When β-Co2As2O7 (space group C2/m) (at 10 GPa) is calculated with hybrid DFT (HSE06) (remark: without LO-TO splitting), the highest optical phonon frequency at Γ is 1081 cm⁻¹.
We ran DFT (PBEsol) on CV₂ (space group P-3m1, no. 164) and found that its lowest zone-center optical phonon frequency (negative if imaginary) is 225.0 cm⁻¹.
We ran DFT (r2SCAN) on La₃Bi₂Se (lanthanum bismuth selenide) (space group Immm, no. 71) and found that its V/N is 34.1 Å³ per atom.
In the lab, unstrained InSb (F-43m) shows a volume of 33.98 Å³/atom (diffraction). When super-Cmcm InSb (uniaxial strain ∥ [100]: -1.2%) is calculated with DFT (r2SCAN) (remark: doubtful: it relaxed to a cell whose proportions differ from the given one's by over 8%), the V/N is 28.6 Å³ per atom.
We ran DFT (PBEsol) on Zn₂GeSiP₄ (space group I-4, no. 82) and found that its theoretical band-gap energy is 1.04 eV.
When Li₂AlBSe₄ (space group I-4, no. 82) is calculated with DFT (PBEsol), the electron effective mass is 0.42 m_e.
When In₂C₃ (indium carbide) (space group C2/m, no. 12) is calculated with DFT (r2SCAN), the D(E) averaged from about 0.2 eV below to about 0.2 eV above E_F is 0.089 states/eV per atom.
We ran PET-OMAD-S (machine-learned potential) on Ru₅Al₃ intermetallic (space group P-6m2, no. 187) and found that its Hill shear modulus is 42.49 GPa, its modulus of elasticity (Hill average) is 118.0 GPa, its second-order elastic constant C11 is 367.7 GPa, its second-order elastic constant C12 is 123.9 GPa, its second-order elastic constant C13 is 99.59 GPa and its second-order elastic constant C33 is 239.3 GPa.
When YScAg₄ intermetallic (space group C2/m, no. 12) ((010) plane strained biaxially by +1%) is calculated with DFT (r2SCAN), the V/N is 20.1 Å³ per atom.
We ran hybrid DFT (HSE06) on Sr₇MgSi₄ (strontium magnesium silicide) (space group P-43m, no. 215) and found that its theoretical band-gap energy is 0.81 eV.
We ran BEEF-vdW on cubic TiS2 (space group Fd-3m) and found that its lowest zone-center optical phonon frequency (negative if imaginary) is -85.24 cm⁻¹.
When Hg₂Mg₂STe₂Se (space group Amm2, no. 38) is calculated with DFT (PBEsol), the enthalpy of formation is -0.58 eV atom⁻¹.
When ScPtRhIn intermetallic (space group F-43m, no. 216) is calculated with BEEF-vdW, the V/N is 17.6 Å³ per atom.
When Sc₃CoIn₂ intermetallic (space group P4/mmm, no. 123) ((110) plane strained biaxially by +2.4%) is calculated with WC (remark: doubtful), the spin polarisation of the electronic states near the Fermi level is -6.64 %.
We ran DFT (PBEsol) on Cd₂Hg₃Te₅ (cadmium mercury telluride) (space group R3m, no. 160) and found that its second-order elastic constant C44 is 12.14 GPa, its Poisson's ratio (Voigt–Reuss–Hill average) is 0.349, its polycrystalline longitudinal sound velocity is 2.922 km/s, its aggregate shear-wave velocity V_S is 1.408 km/s and its Debye temperature derived from elastic moduli is 144.9 K.
We ran DFT (r2SCAN) on NiAs-type ScTe (uniaxial strain ∥ [1-100]: -2%) (remark: doubtful) and found that its elastic strain energy is 2.062 meV per atom.
We ran DFT (PBEsol) on NaBaAgSnTe₄ (space group I-4, no. 82) and found that its theoretical band-gap energy is 0.66 eV.
We ran DFT (r2SCAN) on SnSe2 (space group Fdd2) and found that its maximum phonon frequency at Γ (simulation cell) is 247.1 cm⁻¹.
We ran DFT (PBEsol) on Hg₂SeS (space group Cmmm, no. 65) and found that its theoretical band-gap energy is 0.00 eV.
We ran rVV10 on kawazulite (Bi₂Te₂Se) and found that its V/N is 34.0 Å³ per atom.
We ran DFT (r2SCAN) on Ti4S3O3 (space group C2) and found that its D(E) averaged from about 0.2 eV below to about 0.2 eV above E_F is 0.463 states/eV per atom, its spin polarisation of the electronic states near the Fermi level is 13.83 % and its maximum local spin moment is 0.570 Bohr magnetons.
When Zr₅TiSi₄ (zirconium titanium silicide) (space group P4/m, no. 83) is calculated with DFT (PBEsol), the enthalpy of formation is -0.94 eV atom⁻¹.
As measured, unstrained MoO3 (orthorhombic alpha, Pnma) has a highest zone-centre phonon of 996 cm⁻¹ (300 K, micro-Raman). When beta′-MoO₃ (under +4.5% shear between [010] and [001]) is calculated with DFT (PBEsol) (remark: without LO-TO splitting), the highest optical phonon frequency at Γ is 1017 cm⁻¹.
We ran DFT (PBEsol) on NaAgF2 (space group P21/m) (+1% uniaxial strain along [100]) (remark: without LO-TO splitting) and found that its highest optical phonon frequency at Γ is 298 cm⁻¹.
We ran hybrid DFT (HSE06) on Cd₅HgSSe₅ (space group R3, no. 146) and found that its V/N is 28.5 Å³ per atom.
We ran DFT (PBEsol) on PtNi₄Al₅ intermetallic (space group P4/mmm, no. 123) and found that its lowest zone-center optical phonon frequency (negative if imaginary) is 69.91 cm⁻¹, its phonon-limited basal-plane resistivity at 300 K is 9.906 μΩ·cm, its c-axis ρ_e-ph at 300 K is 14.18 μΩ·cm, its EPC constant λ is 0.576 and its electronic mean free path at T = 300 K is 11.98 nm.
When BAl₃N₃P (space group Amm2, no. 38) is calculated with PET-OMat-S (machine-learned potential), the V/N is 11.3 Å³ per atom.
We ran hybrid DFT (HSE06) on Pd5ZnAs (space group P4/mmm) and found that its second-order elastic constant C33 is 216.0 GPa, its second-order elastic constant C44 is 69.08 GPa, its Poisson's ratio (Voigt–Reuss–Hill average) is 0.334, its polycrystalline longitudinal sound velocity is 4.782 km/s, its aggregate shear-wave velocity V_S is 2.386 km/s and its Debye temperature derived from elastic moduli is 320.6 K.
When Co₅SbTe₂ (space group I4/mmm, no. 139) is calculated with rVV10, the second-order elastic constant C33 is 57.79 GPa, the second-order elastic constant C44 is 18.60 GPa and the Poisson's ratio (Voigt–Reuss–Hill average) is 0.249.
In the lab, unstrained GeBi2Te4 (R-3m) shows a volume of 29.61 Å³/atom (diffraction). We ran r²SCAN+rVV10 on GeBi₂Te₄ (space group R-3m, no. 166) (uniaxial strain ∥ [0001]: -0.5%) and found that its V/N is 32.4 Å³ per atom.
We ran DFT (PBEsol) on Rb₃LaBr₆ (rubidium lanthanum bromide) (space group C2/m, no. 12) (with the lattice vectors of Rb₃LaCl₆) (remark: without LO-TO splitting) and found that its highest optical phonon frequency at Γ is 193 cm⁻¹.
When HfZr3Au2 (space group P4mm) is calculated with r²SCAN+D3(BJ)-ATM, the enthalpy of formation is -0.46 eV atom⁻¹.